Task: estimate the vdW-DF-C09 result for ordered In0.5Ga0.5N (No. 156).
Answer: calculated smallest direct gap 0.235 eV
Experiment gives In0.5Ga0.5N (alloy, wurtzite, P63mc) a band gap of 1.75 eV (film, 295 K, optical absorption).

Q: What does HSE06@PBE give for RuIn3 (No. 136) (+1.5% axial strain in the [001] direction)?
A: The calculated smallest direct gap is 1.115 eV.

Q: What does HSE06@PBE give for K2TeBr3I3 (R3m)?
A: The calculated smallest direct gap is 2.512 eV.

Q: What does B3LYP give for NaAuTe (P63/mmc)?
A: The calculated smallest direct gap is 0.584 eV.

Task: estimate the HSE06@PBE result for KLaSn2O6 (No. 123).
Answer: calculated smallest direct gap 3.748 eV

Q: What does PBE0@PBE give for PdSeO4 (No. 15) (+3.6% [100]/[010] shear strain)?
A: The calculated smallest direct gap is 4.016 eV.

Task: estimate the r²SCAN result for GeSc2Se2Te2 (No. 119) ((001) plane strained biaxially by +2%).
Answer: calculated smallest direct gap 0.890 eV

Task: estimate the HSEsol result for cubic K2SiF6 (No. 225) (ε = +3% along [111], all other strain components zero).
Answer: calculated smallest direct gap 9.587 eV
When unstrained K2SiF6 (Fm-3m) is measured, the optical gap is 9.6 eV (powder, 7.3 K, exciton peak in synchrotron VUV luminescence excitation spectrum).